First-principles data

## ThSiO<sub>4</sub> (space group I4<sub>1</sub>/amd, No. 141), (110) slab, 12.6 Å thick layer
GGA-PBEsol results
computed lowest direct bandgap: 4.299 eV

## orthorhombic tridymite (SiO<sub>2</sub>) (space group C222<sub>1</sub>, No. 20)
LDA results
computed lowest direct bandgap: 5.271 eV
measured: SiO2 (P42/mnm): optical gap 8.75 eV (single crystal, 290 K, optical absorption threshold)

## 1T-SnSe<sub>2</sub> (space group P-3m1, No. 164), two-dimensional crystal, 3-layer
LDA (VWN) results
computed lowest direct bandgap: 0.795 eV
measured: bulk SnSe2 (P-3m1): smallest direct gap 1.62 eV (optical measurement)

## theta-Al<sub>2</sub>O<sub>3</sub>, (100) slab, 11.5 Å thick layer
PBE+D4 results
computed lowest direct bandgap: 4.557 eV
measured: bulk Al2O3 (α, R-3c): band gap 8.7 eV (single crystal)

## Sc<sub>4</sub>AlGaN<sub>6</sub> (scandium aluminum gallium nitride) (space group C2/m, No. 12)
r²SCAN results
computed lowest direct bandgap: 1.933 eV

## ordered Hg<sub>0.8</sub>Zn<sub>0.2</sub>Se (space group R3m, No. 160), (11-20) slab, 4.3 Å thick layer
GGA-PBEsol results
computed lowest direct bandgap: 1.279 eV

## Mg<sub>2</sub>ZnO<sub>3</sub> (magnesium zinc oxide) (space group Immm, No. 71), (001) slab, 18.1 Å thick layer
HSE results
computed lowest direct bandgap: 2.890 eV

## rock-salt MgS (space group Fm-3m, No. 225), (001) slab, 13.1 Å thick layer
HSE06@PBE results
computed lowest direct bandgap: 4.166 eV

## TaNbO<sub>5</sub> (tantalum niobium oxide) (space group Pmn2<sub>1</sub>, No. 31), (100) slab, 7.6 Å thick layer
LDA results
computed lowest direct bandgap: 2.860 eV

## Ga<sub>3</sub>As<sub>2</sub>Sb (space group Imm2, No. 44), (100) slab, 8.2 Å thick layer
HSE06@PBE results
computed lowest direct bandgap: 1.614 eV

## Ga3AlIn2N6 (space group P31m)
PBE+D3(BJ) results
computed lowest direct bandgap: 1.298 eV

## TiSiO<sub>4</sub> (space group P2/c, No. 13), (001) slab, 4.5 Å thick layer
GGA-PBE results
computed lowest direct bandgap: 1.625 eV

## ZrS<sub>2</sub> (zirconium sulfide) (space group P6<sub>3</sub>/mmc, No. 194), two-dimensional crystal, 4-layer
PBE+D3(BJ) results
remark: doubtful: the gap is so narrow that the bands may be crossed or inverted
computed lowest direct bandgap: 0.860 eV

## MgHgZnS<sub>3</sub> (magnesium mercury zinc sulfide) (space group P3m1, No. 156), (11-20) slab, 6.0 Å thick layer
HSE06@PBE results
computed lowest direct bandgap: 2.986 eV

## GeSi<sub>2</sub>N<sub>4</sub> (space group P2<sub>1</sub>/m, No. 11), (010) slab, 7.5 Å thick layer
GLLB-SC results
computed lowest direct bandgap: 2.417 eV

## monoclinic ZrO<sub>2</sub>
HSE06@PBE results
computed lowest direct bandgap: 5.641 eV
measured: smallest direct gap 5.3 eV (monoclinic, electron energy loss spectroscopy)

## ordered AgIn<sub>0.5</sub>Ga<sub>0.5</sub>Se<sub>2</sub> (space group I-4, No. 82), (100) slab, 9.0 Å thick layer
r²SCAN results
computed lowest direct bandgap: 1.052 eV
measured: bulk AgIn0.5Ga0.5Se2 (alloy, I-42d): band gap 1.4 eV (optical transmission edge)

## ordered WS<sub>1.5</sub>Se<sub>0.5</sub> (space group Cm, No. 8), two-dimensional crystal, 1L
GLLB-SC results
computed lowest direct bandgap: 2.475 eV

## β-Si<sub>3</sub>N<sub>4</sub> (space group P6<sub>3</sub>/m, No. 176)
PBE0@PBE results
computed lowest direct bandgap: 6.674 eV
measured: Si3N4 (γ, spinel, Fd-3m): band gap 5.05 eV (direct)

## Sc<sub>2</sub>O<sub>3</sub> (scandium oxide) (space group R-3c, No. 167)
HSE results
computed lowest direct bandgap: 6.227 eV
measured: Sc2O3 (bixbyite, Ia-3): band gap 6.3 eV

## rock-salt RbCl (space group Fm-3m, No. 225)
LDA results
computed lowest direct bandgap: 4.513 eV
measured: band gap 8.2 eV (NaCl type)

## PbSi<sub>2</sub> (lead silicide) (space group P3m1, No. 156), (11-20) slab, 4.2 Å thick layer
rev-vdW-DF2 results
computed lowest direct bandgap: 0.707 eV

## ordered Sr<sub>0.5</sub>Ca<sub>0.5</sub>H<sub>2</sub>, film, in (010) orientation,, with a thickness of about 14 Å, orientation given in the ordered crystal's own axes
LDA results
computed lowest direct bandgap: 2.692 eV

## hexagonal Na<sub>3</sub>P, (0001) slab, 8.8 Å thick layer
GGA-PBE results
computed lowest direct bandgap: 0.497 eV

## B2Te5 (space group I4/m), (100) surface, 11.5 Å film
HSE results
computed lowest direct bandgap: 1.240 eV

## ordered GeSe<sub>0.75</sub>Te<sub>0.25</sub> (space group Cmc2<sub>1</sub>, No. 36), two-dimensional crystal, 2-layer
HSE06@PBE results
computed lowest direct bandgap: 0.969 eV

## Mg2H2O3 (space group P-3m1), sheet, 3 layers
LDA results
remark: doubtful
computed lowest direct bandgap: 3.865 eV

## CsLaNF (space group R3m, No. 160)
PBE0@PBE results
computed lowest direct bandgap: 3.263 eV

## β-Li<sub>3</sub>Sb, (110) slab, 13.9 Å thick layer
GGA-PBEsol results
computed lowest direct bandgap: 1.054 eV
measured: Li3Sb (Fm-3m): smallest direct gap 3.1 eV (film, optical)

## ordered Hf<sub>0.5</sub>Ti<sub>0.5</sub>O<sub>2</sub> (space group I-4m2, No. 119), (100) slab, 3.9 Å thick layer
WC results
computed lowest direct bandgap: 4.002 eV

## HfSSe (space group P3m1), sheet, 2 layers
HSE06@PBE results
computed lowest direct bandgap: 2.525 eV

## HfZr<sub>2</sub>S<sub>6</sub> (hafnium zirconium sulfide) (space group C2/m, No. 12), two-dimensional crystal, 2-layer
HSE06@PBE results
computed lowest direct bandgap: 2.205 eV